DFT results

Mn7As2P2 (No. 38) / PET-OMat-S (machine-learned potential) / GH 59.85 GPa / Young's modulus (Voigt–Reuss–Hill average) 155.2 GPa / maximum zone-centre phonon frequency ω_max of the modelled cell 428.0 cm⁻¹ / mixing energy relative to Mn7P4 and Mn7As4 in the P-6m2 structure 35.92 meV atom⁻¹ / Hill-averaged Poisson ratio 0.297 / longitudinal acoustic velocity (polycrystalline average) 5.461 km s⁻¹
MnFe3Ni6 (No. 11) / MEAM (force field) / GH 71.48 GPa / Young's modulus (Voigt–Reuss–Hill average) 188.9 GPa / Hill-averaged Poisson ratio 0.322 / longitudinal acoustic velocity (polycrystalline average) 5.709 km s⁻¹ / polycrystalline transverse sound velocity 2.928 km s⁻¹ / Debye temperature (elastic) 433.3 K
Hg3STe2 (No. 36) / PBEsol / GH 14.03 GPa / Young's modulus (Voigt–Reuss–Hill average) 38.24 GPa / Hill-averaged Poisson ratio 0.363 / longitudinal acoustic velocity (polycrystalline average) 2.874 km s⁻¹ / polycrystalline transverse sound velocity 1.332 km s⁻¹ / Debye temperature (elastic) 142.0 K
Fe5CoPt4 (Pmmm) / EAM (force field) / GH 48.75 GPa / Young's modulus (Voigt–Reuss–Hill average) 134.9 GPa / Hill-averaged Poisson ratio 0.384 / longitudinal acoustic velocity (polycrystalline average) 4.169 km s⁻¹ / polycrystalline transverse sound velocity 1.812 km s⁻¹ / Debye temperature (elastic) 262.5 K
La5Sn2Ge (No. 55) / PET-OMat-S (machine-learned potential) / GH 21.09 GPa / Young's modulus (Voigt–Reuss–Hill average) 54.76 GPa / Hill-averaged Poisson ratio 0.298 / longitudinal acoustic velocity (polycrystalline average) 3.416 km s⁻¹ / polycrystalline transverse sound velocity 1.831 km s⁻¹ / Debye temperature (elastic) 189.5 K
Ta8Pd (No. 139) / PET-OMat-S (machine-learned potential) / GH 53.22 GPa / Young's modulus (Voigt–Reuss–Hill average) 146.2 GPa / elastic tensor component C11 255.3 GPa / elastic tensor component C12 152.3 GPa / elastic tensor component C13 167.7 GPa / elastic tensor component C33 242.0 GPa
Al2Mo3W2 (No. 166) / EAM (force field) / GH 79.54 GPa / Young's modulus (Voigt–Reuss–Hill average) 209.1 GPa / elastic tensor component C11 303.5 GPa / elastic tensor component C12 136.3 GPa / elastic tensor component C13 129.0 GPa / elastic tensor component C33 297.1 GPa
InGaAlN2P (No. 5) / SevenNet-l3i5 (machine-learned potential) / GH 38.50 GPa / Young's modulus (Voigt–Reuss–Hill average) 102.9 GPa / maximum zone-centre phonon frequency ω_max of the modelled cell 568.7 cm⁻¹ / mixing energy relative to Ga2AlN2P and In2AlN2P in the Imm2 structure 1.555 meV atom⁻¹ / Hill-averaged Poisson ratio 0.336 / Vickers hardness (empirical model) 5.814 GPa
ordered Cs1.5Rb0.5PdH2 (No. 38) / HSE06 / GH 5.24 GPa / Young's modulus (Voigt–Reuss–Hill average) 13.86 GPa / mixing energy relative to Cs2PdH2 and Rb2PdH2 in the I4/mmm structure 4.406 meV atom⁻¹ / Hill-averaged Poisson ratio 0.322 / longitudinal acoustic velocity (polycrystalline average) 2.153 km s⁻¹ / polycrystalline transverse sound velocity 1.103 km s⁻¹
ZrNb3Ta2Au4 (No. 38) / PET-MAD-S 1.6 (machine-learned potential) / GH 53.35 GPa / Young's modulus (Voigt–Reuss–Hill average) 142.9 GPa / maximum zone-centre phonon frequency ω_max of the modelled cell 190.8 cm⁻¹ / mixing energy relative to Nb2TaAu2 and Zr2TaAu2 in the I4/mmm structure -5.403 meV atom⁻¹ / Hill-averaged Poisson ratio 0.339 / longitudinal acoustic velocity (polycrystalline average) 3.965 km s⁻¹
K2HfF6 (P-62m) / PBEsol / GH 25.94 GPa / Young's modulus (Voigt–Reuss–Hill average) 67.53 GPa / elastic tensor component C11 93.78 GPa / elastic tensor component C12 43.45 GPa / elastic tensor component C13 24.60 GPa / elastic tensor component C33 140.1 GPa
LiPtSn (No. 216) / SevenNet-l3i5 (machine-learned potential) / GH 14.49 GPa / Young's modulus (Voigt–Reuss–Hill average) 41.07 GPa / elastic tensor component C11 98.37 GPa / elastic tensor component C12 75.36 GPa / elastic tensor component C44 16.90 GPa / Hill-averaged Poisson ratio 0.418
La2Pd3Zn6 (No. 189) / PET-OMat-S (machine-learned potential) / GH 16.06 GPa / Young's modulus (Voigt–Reuss–Hill average) 44.83 GPa / elastic tensor component C11 97.18 GPa / elastic tensor component C12 61.73 GPa / elastic tensor component C13 60.12 GPa / elastic tensor component C33 86.02 GPa
NaMg2AlSe4 (No. 121) / MACE-MPA-0 (machine-learned potential) / GH 12.61 GPa / Young's modulus (Voigt–Reuss–Hill average) 34.12 GPa / elastic tensor component C11 56.01 GPa / elastic tensor component C12 30.48 GPa / elastic tensor component C13 34.24 GPa / elastic tensor component C33 41.40 GPa
Zn7S3Te3Se (No. 8) / MACE-MPA-0 (machine-learned potential) / GH 22.95 GPa / Young's modulus (Voigt–Reuss–Hill average) 59.68 GPa / maximum zone-centre phonon frequency ω_max of the modelled cell 287.3 cm⁻¹ / mixing energy relative to Zn7S3Te4 and Zn7S3Se4 in the Imm2 structure 4.322 meV atom⁻¹ / Hill-averaged Poisson ratio 0.300 / longitudinal acoustic velocity (polycrystalline average) 4.049 km s⁻¹
LaYO3 (P-6m2) / MACE-MPA-0 (machine-learned potential) / GH 31.77 GPa / Young's modulus (Voigt–Reuss–Hill average) 86.07 GPa / elastic tensor component C11 136.5 GPa / elastic tensor component C12 91.99 GPa / elastic tensor component C13 43.20 GPa / elastic tensor component C33 269.2 GPa
CdHgZnS3 (P21) / Stillinger-Weber (force field) / GH 28.07 GPa / Young's modulus (Voigt–Reuss–Hill average) 73.99 GPa / Hill-averaged Poisson ratio 0.318 / longitudinal acoustic velocity (polycrystalline average) 4.305 km s⁻¹ / polycrystalline transverse sound velocity 2.223 km s⁻¹ / Debye temperature (elastic) 260.1 K
HfO2 (hafnium oxide) (No. 137) / PBEsol / GH 77.75 GPa / Young's modulus (Voigt–Reuss–Hill average) 207.3 GPa / elastic tensor component C11 401.6 GPa / elastic tensor component C12 244.9 GPa / elastic tensor component C13 70.56 GPa / elastic tensor component C33 339.1 GPa; vs observed: HfO2 (P21/c): shear modulus 109.2 GPa (powder, sonic resonance at room temperature); HfO2 (monoclinic, P21/c): Young's modulus 240 GPa (298 K)
Mg2Pd3Sn (No. 164) / PET-OMat-S (machine-learned potential) / GH 30.55 GPa / Young's modulus (Voigt–Reuss–Hill average) 83.36 GPa / elastic tensor component C11 161.6 GPa / elastic tensor component C12 75.45 GPa / elastic tensor component C13 66.94 GPa / elastic tensor component C33 179.9 GPa
Ir4Ni (No. 87) / PET-OMat-S (machine-learned potential) / GH 162.1 GPa / Young's modulus (Voigt–Reuss–Hill average) 412.7 GPa / elastic tensor component C11 486.2 GPa / elastic tensor component C12 209.6 GPa / elastic tensor component C13 217.7 GPa / elastic tensor component C33 461.9 GPa
Cs2AgF5 (No. 123) / SevenNet-l3i5 (machine-learned potential) (remark: doubtful: it relaxed to a cell whose proportions differ from the given one's by over 8%) / GH 6.16 GPa / Young's modulus (Voigt–Reuss–Hill average) 16.23 GPa / elastic tensor component C11 23.80 GPa / elastic tensor component C12 4.11 GPa / elastic tensor component C13 12.46 GPa / elastic tensor component C33 36.22 GPa
Ir5ZnAl4 (No. 123) / PET-OMat-S (machine-learned potential) / GH 118.0 GPa / Young's modulus (Voigt–Reuss–Hill average) 300.6 GPa / elastic tensor component C11 376.9 GPa / elastic tensor component C12 148.1 GPa / elastic tensor component C13 147.4 GPa / elastic tensor component C33 359.2 GPa
Cs4Ca4AsPSb2 (I4mm) / r²SCAN / GH 10.40 GPa / Young's modulus (Voigt–Reuss–Hill average) 26.55 GPa / mixing energy relative to Cs2Ca2AsSb and Cs2Ca2PSb in the P4mm structure -0.184 meV atom⁻¹ / Hill-averaged Poisson ratio 0.276 / longitudinal acoustic velocity (polycrystalline average) 3.052 km s⁻¹ / polycrystalline transverse sound velocity 1.698 km s⁻¹
MoFe2Pt3 (No. 123) / PET-OMat-S (machine-learned potential) / GH 101.0 GPa / Young's modulus (Voigt–Reuss–Hill average) 260.6 GPa / elastic tensor component C11 388.3 GPa / elastic tensor component C12 59.76 GPa / elastic tensor component C13 163.3 GPa / elastic tensor component C33 323.3 GPa
AgCo4MnTe2Se6 (No. 160) / MACE-MPA-0 (machine-learned potential) / GH 29.44 GPa / Young's modulus (Voigt–Reuss–Hill average) 78.68 GPa / maximum zone-centre phonon frequency ω_max of the modelled cell 266.9 cm⁻¹ / mixing energy relative to AgCo4MnSe8 and AgCo4MnTe8 in the F-43m structure -5.139 meV atom⁻¹ / Hill-averaged Poisson ratio 0.336 / longitudinal acoustic velocity (polycrystalline average) 4.226 km s⁻¹
La12PdAuIn4 (No. 189) / MACE-MPA-0 (machine-learned potential) / GH 14.73 GPa / Young's modulus (Voigt–Reuss–Hill average) 37.84 GPa / elastic tensor component C11 49.79 GPa / elastic tensor component C12 26.16 GPa / elastic tensor component C13 18.16 GPa / elastic tensor component C33 42.03 GPa
Ti2Co3IrPt2 (No. 12) / MACE-MPA-0 (machine-learned potential) / GH 125.2 GPa / Young's modulus (Voigt–Reuss–Hill average) 320.2 GPa / maximum zone-centre phonon frequency ω_max of the modelled cell 271.4 cm⁻¹ / mixing energy relative to Ti2Co3Ir3 and Ti2Co3Pt3 in the R-3m structure -2.948 meV atom⁻¹ / Hill-averaged Poisson ratio 0.279 / longitudinal acoustic velocity (polycrystalline average) 5.598 km s⁻¹
ordered Zr0.5Ti1.5TaGe2 (No. 38) / PET-OMat-S (machine-learned potential) / GH 88.76 GPa / Young's modulus (Voigt–Reuss–Hill average) 221.8 GPa / maximum zone-centre phonon frequency ω_max of the modelled cell 304.3 cm⁻¹ / mixing energy relative to Ti2TaGe2 and Zr2TaGe2 in the P4/mbm structure 16.37 meV atom⁻¹ / Hill-averaged Poisson ratio 0.249 / longitudinal acoustic velocity (polycrystalline average) 5.521 km s⁻¹
Mg4MnPd5 (No. 123) / SevenNet-l3i5 (machine-learned potential) (remark: not the ground state) / GH 28.23 GPa / Young's modulus (Voigt–Reuss–Hill average) 78.52 GPa / elastic tensor component C11 148.4 GPa / elastic tensor component C12 97.85 GPa / elastic tensor component C13 112.0 GPa / elastic tensor component C33 138.9 GPa
ScIn2CrO6 (No. 146) / r²SCAN / GH 84.35 GPa / Young's modulus (Voigt–Reuss–Hill average) 220.3 GPa / elastic tensor component C11 326.1 GPa / elastic tensor component C12 160.4 GPa / elastic tensor component C13 127.3 GPa / elastic tensor component C33 247.8 GPa
Ba6ZrO8 (Fm-3m) / rigid-ion Morse (force field) / GH 31.78 GPa / Young's modulus (Voigt–Reuss–Hill average) 80.51 GPa / elastic tensor component C11 116.8 GPa / elastic tensor component C12 27.95 GPa / elastic tensor component C44 25.33 GPa / Hill-averaged Poisson ratio 0.267
AuCoS2 (No. 166) / PET-OMat-S (machine-learned potential) / GH 40.44 GPa / Young's modulus (Voigt–Reuss–Hill average) 107.6 GPa / elastic tensor component C11 134.4 GPa / elastic tensor component C12 65.30 GPa / elastic tensor component C13 75.01 GPa / elastic tensor component C33 326.6 GPa